With vdW-DF-cx, we obtain for MgYLa<sub>2</sub>O in P4/mmm, no. 123 a mean atomic volume of 24.6 Å3/atom.
With QSGW, we obtain for CdPbF<sub>6</sub> in R-3, no. 148 (on the lattice of MgPbF6) a theoretical lowest direct band-gap energy E<sub>dir</sub> of 7.384 eV.
With DFT (LDA), we obtain for MnGe in P6/mmm a magnetic moment per atom of 0.77 Bohr magnetons per atom. Experiment gives MnGe (B20, P213) a saturation moment per atom of 0.95 μB (in a saturating field, 5 K, approximate; field-induced technical saturation above about 13 T, helimagnet, magnetization curves).
Calculations on Cu<sub>2</sub>Ga<sub>2</sub>Te<sub>3</sub>Se in C2, no. 5 with SCAN+rVV10 (remark: doubtful: it includes the strain energy of another functional's geometry) yield an alloy formation enthalpy from the I-42d parent compounds CuGaSe<sub>2</sub> and CuGaTe<sub>2</sub> of 11.43 meV atom⁻¹.
Calculations on GeSi<sub>5</sub>C<sub>2</sub> in R3m, no. 160 with HSE12s yield a theoretical energy band gap of 0.00 eV.
Calculations on Cd<sub>2</sub>Zn<sub>3</sub>SSe<sub>4</sub> in Cm, no. 8 with MACE-MPA-0 (machine-learned potential) yield a bulk modulus B of 50 GPa.
With hybrid DFT (HSE06), we obtain for ZrNb<sub>3</sub>C<sub>2</sub>N<sub>2</sub> in P4/mmm, no. 123 a ΔH<sub>f</sub> of -0.99 eV atom⁻¹.
Calculations on CdSbP in C2, no. 5 (+1% uniaxial strain along [100]) with MACE-MPA-0 (machine-learned potential) yield a mean atomic volume of 28.0 Å3/atom.
With rVV10, we obtain for Mg<sub>3</sub>Sc<sub>4</sub>Ta in P4/mmm, no. 123 a D(E) averaged from about 0.2 eV below to about 0.2 eV above E<sub>F</sub> of 1.165 states/eV per atom.
With hybrid DFT (HSE06), we obtain for ZrMn2 in I4/mmm (on the lattice of VMn2) a D(E) averaged from about 0.2 eV below to about 0.2 eV above E<sub>F</sub> of 0.359 states/eV per atom and an average band velocity magnitude at E<sub>F</sub> of 5.236 10⁵ m/s.
With SevenNet-l3i5 (machine-learned potential), we obtain for Ba<sub>2</sub>AgSbO<sub>6</sub> in I4/m, no. 87 (remark: without LO-TO splitting) a highest-frequency Γ mode without LO–TO splitting of 597 cm⁻¹.
Calculations on L10 VIr in P4/mmm with MACE-MPA-0 (machine-learned potential) yield a mean atomic volume of 13.8 Å3/atom. In the lab, it shows a volume of 14.00 Å³/atom (diffraction).